SrAg2Si2 (I4/mmm): calculated and measured properties

Density: calculated: r2SCAN+rVV10 5.99 g/cm³; GGA-PBE 5.816 g/cm³; GGA-PBEsol 6.107 g/cm³; r²SCAN 5.91 g/cm³; LDA 6.275 g/cm³ | experiment: 5.94 g/cm³ (ThCr2Si2 type, X-ray density, X-ray diffraction)
Lattice constant a: calculated: GGA-PBE 4.418 Å; LDA 4.302 Å; GGA-PBEsol 4.34 Å; r²SCAN 4.39 Å | experiment: 4.38 Å
Volume: calculated: PET-MAD-S 1.6 (machine-learned potential) 20.23 Å³/atom; MACE-MPA-0 (machine-learned potential) 20.85 Å³/atom; PET-OMat-S (machine-learned potential) 20.5 Å³/atom; WC 19.84 Å³/atom; SevenNet-0 (machine-learned potential) 20.65 Å³/atom; PET-OMAD-S (machine-learned potential) 19.53 Å³/atom; GGA-PBEsol 19.54 Å³/atom; GGA-PBE 20.53 Å³/atom; LAK 21.22 Å³/atom; r2SCAN+rVV10 19.94 Å³/atom; rev-vdW-DF2 20.35 Å³/atom; r²SCAN 20.2 Å³/atom; optB88-vdW 20.75 Å³/atom; LDA 19.01 Å³/atom | experiment: 20.11 Å³/atom (diffraction)
Lattice constant c: calculated: LDA 10.27 Å; GGA-PBEsol 10.38 Å; GGA-PBE 10.52 Å; r²SCAN 10.48 Å | experiment: 10.464 Å (X-ray powder diffraction); 10.48 Å